First-principles data

| crystal | space group | system | method | remark | result | expt. |
|---|---|---|---|---|---|---|
| Tl2CsScF6 | I4/m | at 2 GPa | r2SCAN meta-GGA | - | cell parameter a 6.327 Å; c lattice constant 9.590 Å; density ρ 6.060 g/cc; average nearest-neighbor distance 2.241 Å; minimum first-shell coordination distance d_min of F 2.010 Å; longest F bond length in the first coordination shell 2.023 Å | - |
| Ga2AlPAs2 | I-4m2 | - | GGA-PBE | - | formation enthalpy -0.4 eV/atom | - |
| SnO | No. 31 | +0.75% shear, axes [001] and [100] | PBE+D3(BJ) | without LO-TO splitting | ω_max(Γ) 463 cm⁻¹ | - |
| TaWCN | No. 156 | - | GGA-PBE | - | cell volume per atom 13 Å³/atom | - |
| MgHg3S2Te2 | No. 156 | - | GGA-PBE | - | formation enthalpy -0.4 eV/atom | - |
| NaPF4 | Cmcm | - | HSE06@PBE | - | calculated band gap E_g 5.2 eV | - |
| LiC | No. 71 | +4.5% equibiaxial strain in (001) | PBE+D3 | - | calculated band gap E_g 3.5 eV | - |
| Y2InGaO6 | No. 187 | - | r2SCAN meta-GGA | - | cell volume per atom 13 Å³/atom | - |
| VSiC2 | No. 186 | uniaxial [1-100] strain of -2.25%, laterally clamped | r2SCAN meta-GGA | - | DOS near E_F (about ±0.2 eV) 0.460 states/eV per atom; elastic strain energy 7.400 meV atom⁻¹; stress along the uniaxial loading direction (positive for tension) -9.679 GPa | - |
| rhombohedral LaAlO3 | - | - | GGA-PBE | - | cell parameter a 5.411 Å; c lattice constant 13.19 Å; density ρ 6.373 g/cc; average nearest-neighbor distance 2.036 Å; minimum first-shell coordination distance d_min of O 1.922 Å; longest O bond length in the first coordination shell 1.922 Å | a = 5.36, c = 13.086 Å (diffraction), density = 6.51 g/cm³ (pseudocubic perovskite, single crystal, 298 K) |
| CeOSe | F-43m | - | HSE06 hybrid DFT | - | calculated band gap E_g 2.0 eV | - |
| In4Te2SeS | P3m1 | - | PET-OMat-S+D3(BJ) (machine-learned potential) | without LO-TO splitting | ω_max(Γ) 234 cm⁻¹ | - |
| Mg6CdZnO8 | No. 10 | +1.5% equibiaxial strain in (010) | HSE06@PBE | - | calculated lowest direct bandgap 4.256 eV | - |
| YInGaN3 | No. 44 | - | GGA-PBE | - | calculated band gap E_g 0.7 eV | - |
| InAl3P3As | No. 25 | - | MACE-MPA-0 (machine-learned potential) | - | cell volume per atom 23 Å³/atom | - |
| Cu2H2OS | No. 6 | +1.6% biaxial strain in (001), no Poisson relaxation | GGA-PBE | doubtful: the gap is so narrow that the bands may be crossed or inverted | calculated lowest direct bandgap 0.028 eV | - |